First-principles data

At the r²SCAN+rVV10 level, ScInN2 [R-3m] shows a harmonic mean of the directional hole effective masses of 0.421 m0.

At the DFT (PBEsol) level, Sc4Te2Se [R-3m] (-3% isotropic strain within the (0001) plane) shows an atomic volume of 22.7 Å³ per atom.

According to optB88-vdW, Li2PNbS6 [R3] (+2% uniaxial deformation along [1-100]) has an electron band mass of 1.35 m0.

As measured, unstrained BeBr2 (Ibam) has a volume of 26.77 Å³/atom (diffraction). At the PET-MAD-S 1.6+D3(BJ) (machine-learned potential) level, BeBr2 [Ibam] (+3% uniaxial strain along [001]) shows an atomic volume of 27.1 Å³ per atom.

At the PBE+D3(BJ) level, Ti2SSe3 [P-3m1] (P-3m1 order with 25% unlike pairs) shows an atomic volume of 19.9 Å³ per atom.

According to r2SCAN meta-GGA, RuCo2PtSi8 [Pmmm] has an atomic volume of 13.8 Å³ per atom.

At the PET-OMat-S (machine-learned potential) level, ZnTiNiO4 [Imma] (remark: without LO-TO splitting) shows a highest Γ-point phonon frequency of 670 1/cm.

According to Stillinger-Weber (force field), a two-dimensional (2D) nanosheet of MoS2 (+1% uniaxial strain along the shortest lattice vector) has a ΔE vs. the undeformed cell of 0.846 meV per atom and a uniaxial stress as force per unit width (positive for tension) of 0.960 N/m.

According to DFT (PBEsol), CuSn3O4 [P4/mmm] (lattice fixed to that of CdSn3O4) has an electronic density of states near the Fermi level (within about 0.2 eV) of 0.524 states/eV per atom and a largest single-site spin moment (m_max) of 0.001 Bohr magnetons.

According to PET-OMat-S+D3(BJ) (machine-learned potential), Zr3Si3N8 [P-6] has a minimum optical phonon frequency ω_min at the Γ point (imaginary modes negative) of -200.2 1/cm.

At the PET-MAD-S 1.6+D3(BJ) (machine-learned potential) level, In3Ga2PAs4 [Imm2] shows an atomic volume of 25.2 Å³ per atom.

According to DFT-LDA, Cd2SeTe [P3m1] (at 8 GPa) (remark: without LO-TO splitting) has a highest Γ-point phonon frequency of 224 1/cm.